Calculated properties

dicesium selenide (Cs2Se), (010)-oriented film, about 10 Å thick, with Tl for the outermost Cs; HSEsol; computed E_g (direct): 2.699 eV
lead metastannate (PbSnO3) (space group C2/m, no. 12), (100)-oriented surface, 18.8 Å film; HSE06; computed E_g (direct): 3.164 eV; vs experiment: bulk PbSnO3 (Fd-3m): band gap 2.8 eV (powder, UV-vis diffuse reflectance)
BaZrWN4(110) surface (space group P21/m, no. 11), 8.0 Å film; r2SCAN (remark: doubtful: the cells may differ in a second way, such as a distortion that only some of them made, so their differences needn't come from the stated change); computed E_g (direct): 2.102 eV
PtGeTe (space group Pca21), (010) surface, 12.6 Å film; HSE06; computed E_g (direct): 0.713 eV
Mg2SnSiP4 (space group I-4), (100) surface, 14.5 Å film; N12-SX; computed E_g (direct): 1.783 eV
Cs2MgCl4(100) surface (space group I4/mmm, no. 139), 5.1 Å film; N12-SX; computed E_g (direct): 5.827 eV
Be2HgZnSe4(010) surface (space group Cm, no. 8), 7.7 Å film; HSE06; computed E_g (direct): 2.763 eV
ZnBi2F8 (space group C2/m), (010) surface, 7.3 Å film; HISS; computed E_g (direct): 6.545 eV
Cd2OTe(110) surface (space group I-42d, no. 122), 4.1 Å film; N12-SX; computed E_g (direct): 2.882 eV
WMoS3Se (space group P2/m, no. 10), isolated sheet, 1 layer; HSE12s; computed E_g (direct): 2.077 eV
La2Si2O7 (space group C2/m), (110) surface, 11.4 Å film; HSE06; computed E_g (direct): 5.363 eV
Sn2TeS6 (space group P-31m, no. 162), isolated sheet, 1 layer; HSE12s; computed E_g (direct): 2.343 eV
Pb3SSeTe (space group C2/m, no. 12); r2SCAN+rVV10; computed E_g (direct): 0.571 eV
Ga2PSb(11-20) surface (space group P3m1, no. 156), 6.1 Å film; HSE12+SOC; computed E_g (direct): 1.360 eV
InGaSe2 (space group Pmma), sheet, 2 layers; HSE06+D3; computed E_g (direct): 2.101 eV; hole effective mass m_h* harmonically averaged over directions: 3.274 m₀
scandium orthoniobate (ScNbO4) (space group C2/m, no. 12); r2SCAN; computed E_g (direct): 4.212 eV; vs experiment: ScNbO4 (monoclinic wolframite-type, P2/c): band gap 4.8 eV (powder, UV-vis diffuse reflectance)